| Compound | Space group | System | Theory | Remark | Result | experiment |
|---|---|---|---|---|---|---|
| Pd3TeSSe4 | P3m1 | ε_biax = +1.5% in the (0001) plane, all other strains zero | HSE06+D3(BJ) | - | mean density of states in a window of roughly ±0.2 eV centred on EF 0.319 states/eV per atom | - |
| rock-salt YN | Fm-3m | - | HSE06 hybrid DFT | - | volume per atom 14.5 A^3/atom | volume = 14.65 Å³/atom (diffraction) |
| La2Mn3ZnSi4 | P-4m2 | - | SevenNet-l3i5 (machine-learned potential) | - | volume per atom 17.7 A^3/atom | - |
| IrAsTe | Pmn21 | - | HSE06 hybrid DFT | - | calculated band gap Eg 0.63 eV | - |
| ordered NiMoSi1.5Ge0.5 | P4mm | - | AM05 | - | E_f -0.27 eV atom⁻¹ | - |
| BiSF | P4/nmm | lattice fixed to that of YSF | DFT (PBEsol) | - | incompressibility 164 GPa | - |
| Mn3Au4In | I4/mmm | - | MACE-MPA-0 (machine-learned potential) | not the ground state | incompressibility 103 GPa | - |
| Na2SnMoN4 | I-4 | - | r2SCAN-L | - | volume per atom 15.4 A^3/atom | - |